When ZrNbN2 [C2/m] is calculated with TPSS, the N(E) within ~0.4 eV of E<sub>F</sub> is 0.361 states/eV per atom.

When a sheet of CoO2 (two layers, turned 180°, O over Co) is calculated with PBE+D3(BJ), the E<sub>vac</sub> − E<sub>F</sub> is 7.68 eV.

We ran DFT (PBEsol) on Mn<sub>2</sub>NiCuBiSb [Pmm2] (1/1 superlattice) and found that its net magnetization is 1.44 μB per atom.

We ran PET-MAD-S 1.6 (machine-learned potential) on Cu<sub>2</sub>ZnSnSe<sub>2</sub>S<sub>2</sub> [P-4] (2/2 superlattice) and found that its incompressibility is 65 GPa.

We ran DFT (LDA) on ZnCdTe2 [P3m1] (1 + 1 superlattice) and found that its hole conductivity effective mass (directional harmonic mean) is 0.121 m0.

We ran DFT (PBEsol) on Mn2FeCoPt2Ni2 [P4mm] (2 + 2 superlattice) and found that its ΔH<sub>f</sub> is -0.04 eV atom⁻¹.

We ran DFT (r2SCAN) on IrPtCo2Si4 [Pm] (2 + 2 superlattice) and found that its N(E) within ~0.4 eV of E<sub>F</sub> is 0.288 states/eV per atom.

We ran PBE+D3(BJ) on a two-dimensional crystal of MoSSe (bilayer, 180° twist, Se on top of S) (remark: doubtful) and found that its VBM depth below vacuum is 5.97 eV.

When CdHgTe<sub>2</sub> [P2] (1/1 superlattice) is calculated with DFT (PBE), the cell volume per atom is 32.2 A^3/atom.

When RbCuS<sub>2</sub> [Cmcm] is calculated with DFT (r2SCAN), the electron band mass is 0.75 m0.

When WVSeSTe<sub>2</sub> [P3m1] (1/1 superlattice) is calculated with DFT (LDA), the cell volume per atom is 20.6 A^3/atom.

When YNiO<sub>3</sub> [P6<sub>3</sub>/mmc] is calculated with DFT (r2SCAN) (remark: doubtful), the N(E) within ~0.4 eV of E<sub>F</sub> is 0.417 states/eV per atom.

We ran DFT (LDA) on a two-dimensional crystal of WSe<sub>2</sub> (bilayer, one layer rotated by 180°, Se at the hollow site) and found that its VBM depth below vacuum is 5.33 eV.

When FeNiB<sub>2</sub> [Pmn2<sub>1</sub>] is calculated with DFT (PBEsol) (remark: doubtful: it includes the strain energy of another functional's geometry), the ΔH<sub>f</sub> is -0.39 eV atom⁻¹.

When GaAlSb<sub>2</sub> [Cm] is calculated with PET-MAD-S 1.6 (machine-learned potential), the incompressibility is 50 GPa.

When YGaN<sub>2</sub> [P3m1] is calculated with DFT (PBEsol), the ΔH<sub>f</sub> is -0.90 eV atom⁻¹.

When Re<sub>6</sub>GaIr [P4/mmm] (1/1 superlattice) is calculated with SCAN, the N(E) within ~0.4 eV of E<sub>F</sub> is 0.897 states/eV per atom.

When MoWN<sub>2</sub> [P-6m2] (2/2 superlattice) is calculated with PET-OMat-S (machine-learned potential), the cell volume per atom is 10.1 A^3/atom.

When a sheet of SnSSe is calculated with optB86b-vdW (remark: doubtful), the VBM depth below vacuum is 6.13 eV.

When WGeSi [Cmmm] is calculated with DFT (PBEsol), the cell volume per atom is 14.4 A^3/atom.

When fcc Pd is calculated with DFT (PBEsol) (remark: doubtful), the N(E) within ~0.4 eV of E<sub>F</sub> is 1.633 states/eV per atom.

When Ga<sub>2</sub>AsP [P-4m2] (2/2 superlattice) is calculated with PET-OMat-S+D3(BJ) (machine-learned potential), the incompressibility is 73 GPa.

We ran DFT (r2SCAN) on CuAu-I-type Ga<sub>2</sub>SbAs (1/1 superlattice) and found that its cell volume per atom is 25.7 A^3/atom.

We ran PET-MAD-S 1.6+D3(BJ) (machine-learned potential) on a two-dimensional crystal of InSe (parallel-stacked bilayer, Se on top of In) and found that its interlayer binding energy E<sub>b</sub> of the two sheets is 0.295 J/m2.

We ran DFT (r2SCAN) on Hf3Zr3AlSn [R-3] (2 + 2 superlattice) and found that its cell volume per atom is 21.4 A^3/atom.

When CdPbHg<sub>2</sub>Se<sub>4</sub> [P3m1] (1/1 superlattice) is calculated with DFT (PBEsol), the ρ is 6.951 g/cm3, the mean distance to the closest neighbouring atom is 2.682 angstrom, the unit-cell parameter a is 4.359 angstrom, the c-axis length is 15.05 angstrom, the mean interatomic distance between cadmium and its 4 nearest neighbouring atoms is 2.648 angstrom and the mean interatomic distance between lead and its 4 nearest neighbouring atoms is 2.935 angstrom.

We ran PET-OMAD-S (machine-learned potential) on Li4In2SbAs [Pmma] (2 + 2 superlattice) and found that its cell volume per atom is 18.5 A^3/atom.

When a two-dimensional crystal of InGaS<sub>2</sub> (bilayer, one layer rotated by 180°, S at the hollow site) is calculated with PBE+D3(BJ) (remark: doubtful), the VBM depth below vacuum is 5.67 eV.

When Zn<sub>2</sub>SeS [P3m1] (4/4 superlattice) is calculated with DFT (PBE), the ρ is 4.590 g/cm3, the mean distance to the closest neighbouring atom is 2.403 angstrom, the unit-cell parameter a is 3.951 angstrom, the c-axis length is 25.88 angstrom, the mean interatomic distance between sulfur and its 4 nearest neighbouring atoms is 2.388 angstrom and the mean interatomic distance between selenium and its 4 nearest neighbouring atoms is 2.457 angstrom.

When MnFeCoNi<sub>2</sub> [Pm] (1/1 superlattice) is calculated with DFT (LDA), the net magnetization is 1.59 μB per atom.

When low-cristobalite AlPO4 [C2221] is calculated with DFT (PBE), the cell volume per atom is 14.0 A^3/atom. Measurements on AlPO4 (P3121) find a volume of 12.86 Å³/atom (diffraction).

We ran vdW-DF on SnGeSi<sub>4</sub> [I-4m2] (1/1 superlattice) and found that its polycrystalline P-wave velocity is 6.004 km/s, its transverse sound velocity v<sub>t</sub> of the polycrystalline aggregate is 3.700 km/s and its θ<sub>D</sub> from elastic constants is 418.4 K.